First-principles data

compound, space group, experimental value, theory, energy of formation [eV/atom]
Cd4TeSeS2, I-42m, -, r²SCAN+rVV10, -0.7
Cs-Au-Hg compound Cs2AuHg, Amm2, -, r2SCAN, -0.3
CuP3O9, P212121, -, r²SCAN+U, -2.0
CaHf4O9, C2/m, -, r2SCAN, -3.6
PdSbTe, P213, -, rev-vdW-DF2, -0.4
Ti2SnSi3, Pmmn, -, r2SCAN, -0.3
In6WO12, R-3, -, HSEsol, -1.8
manganese iron boride (MnFeB), C2/m, -, r2SCAN, -0.2
CsMg4Sb2P, P4/mmm, -, r²SCAN+rVV10, -0.7
lutetium gallium bromide (LuGaBr), P-3m1, -, r2SCAN, -1.3
double perovskite Ba2LuIrO6, -, -, r2SCAN, -2.6
Sc-Co-Ga compound Sc2Co3Ga5, Ibam, -, r2SCAN, -0.4
scandium molybdenum oxide (ScMo2O6), P42/mnm, -, r2SCAN, -2.5
calcium erbium telluride (Ca2Er3Te6), C2/m, -, r²SCAN+rVV10, -1.7
BaSrHfZrO6, F-43m, -, r²SCAN+rVV10, -3.7
Ag3Sb, Pmmn, "formation enthalpy = 1.13 kJ/mol (powder, EMF of galvanic cells)", OFR2, 0.0